DFT results

Experimentally, ZrIr3 (Pm-3m) has a volume of 15.33 Å³/atom (diffraction). With r²SCAN, we obtain for L12 ZrIr3 [Pm-3m] an average volume per atom of 15.5 Å3/atom.
With a fit to the RPA's screening (on r²SCAN's bands), we obtain for Zr3SiO8 [I-42m] a screening wavenumber of 1.49 Å⁻¹.
Experimentally, ThGeS (tetragonal, P4/nmm) has a density of 8.32 g/cm³ (powder, directly measured density). Calculations on ThGeS [I4/mmm] with r²SCAN yield a ρ_calc of 8.28 g/cm³, a formation energy with respect to competing phases of -92 meV per atom, a crystal binding energy relative to isolated atoms of 5.83 eV atom⁻¹ and a total density of states (TDOS) at EF of 0.22 per eV per atom.
Calculations on the (211) surface of ZrNi4Pt [F-43m] with r²SCAN yield a surface energy per unit area of 2.43 J/m^2.
Calculations on wurtzite MgTe [P63mc] with Boltzmann equation in r²SCAN yield a relative coherence contribution to the lattice thermal conductivity at 300 K (BTE, r2SCAN) of 0.00 %, a lattice thermal conductivity anisotropy ratio κ_max/κ_min at 300 K (BTE, r2SCAN) of 1.21, a r2SCAN phonon thermal conductivity κph in the direction of poorest heat conduction at 300 K of 15.1 W m-1 K-1, an average phonon linewidth-to-frequency ratio at 300 K from the Boltzmann transport equation with r2SCAN of 0.90 % and a Tr(κL)/3 at 300 K from DFT (r2SCAN) and the Boltzmann transport equation of 16.13 W m-1 K-1.
With r²SCAN, we obtain for Ta8B11 [Imm2] a ρ_calc of 13.21 g/cm³, a formation energy with respect to competing phases of 18 meV per atom, a crystal binding energy relative to isolated atoms of 7.74 eV atom⁻¹ and a total density of states (TDOS) at EF of 0.23 per eV per atom.
With linear response in PBEsol, we obtain for CuAs [P63/mmc] an electron-phonon coupling strength of 0.72.
Calculations on Cu2ZnSiSeS3 [Cm] with r²SCAN yield a κL along a at 300 K (BTE, r2SCAN) of 7.34 W m-1 K-1, a BTE-calculated b-direction phonon thermal conductivity κph at 300 K in r2SCAN of 6.53 W m-1 K-1, a c-axis phonon thermal conductivity κph at T = 300 K (Boltzmann transport equation, r²SCAN meta-GGA) of 6.67 W m-1 K-1, a phonon mean free path at which the normalized cumulative κL reaches 0.5 (BTE with r2SCAN, T = 300 K) of 159.3 nm, an isotope-pure κph at T = 300 K, averaged over directions (BTE, r2SCAN) of 6.90 W m-1 K-1 and a 4ph scattering rate Γ_4ph normalised by the total rate for heat-carrying modes at 300 K (BTE with r2SCAN force constants) of 12.4 %.
Calculations on ZrNbTc [I4mm] with r²SCAN yield a 300 K resistivity of 8-nm-wide square nanowires from r2SCAN, corrected for spin-orbit interaction where applicable of 18.6 μΩ cm, a r2SCAN Drude scattering time τ of electrons at 300 K, including any SOC correction of 13.4 fs, a r2SCAN Ziman electron-phonon resistivity at 77 K, SOC-corrected where applicable of 1.55 μΩ cm, a Drude plasma frequency calculated with r2SCAN of 5.61 eV, a d ln ρe-ph/dT at T = 300 K (r2SCAN, SOC-corrected where applicable) of 0.370 % per K and a maximum-to-minimum directional resistivity ratio from r2SCAN with any spin-orbit coupling correction of 2.15.
In experiments on CeNi (Cmcm), the bulk modulus is 25 GPa (295 K, powder X-ray diffraction under pressure). With r²SCAN, we obtain for CeNi [Cmcm] a bulk elastic modulus of 55 GPa.
With a fit to the RPA's screening (on r²SCAN's bands), we obtain for cadmium cyanamide (CdCN2) [R-3m] a screening wavenumber of 1.37 Å⁻¹.
With r²SCAN+U, we obtain for beta-nickel pyrophosphate a magnetic moment of 0.00 Bohr magnetons per atom.